Calculated properties

| Crystal | Symmetry | measured | Theory | Result |
|---|---|---|---|---|
| Pd₂Mn₂SbTe | P4̄m2 | - | DFT (r2SCAN) | volume 20.4 A^3/atom |
| cesium manganese iodide (CsMnI₃) | Pm3̄m | - | r2SCAN+rVV10 | total magnetic moment per atom 0.00 Bohr magnetons per atom |
| Ti4NiCd | P4/mmm | - | DFT (r2SCAN) | bulk elastic modulus 119 GPa |
| cesium titanium bromide CsTiBr₃ | P6₃/mmc | volume = 32.27 Å³/atom (diffraction) | DFT (r2SCAN) | volume 32.8 A^3/atom |
| trivanadium heptoxide (V₃O₇) | P6₃/m | - | r2SCAN+U | volume 15.5 A^3/atom |
| FeCsSiO₄ | P6₃ | - | r2SCANh | r2SCANh band gap 4.12 eV; ΔEg (smallest vertical gap minus band gap, r²SCANh) 0.00 eV |
| Ni-Ga compound NiGa₂ | Fm3̄m | - | DFT (r2SCAN) | mass per unit volume 7.39 g/cc; E_coh 3.76 eV/atom; Fermi-level density of states 0.39 per eV per atom |
| bismuth ferrite (BiFeO₃) | P6₃/mmc | - | r2SCAN+U | modulus of elasticity in shear 50 GPa; E 136 GPa |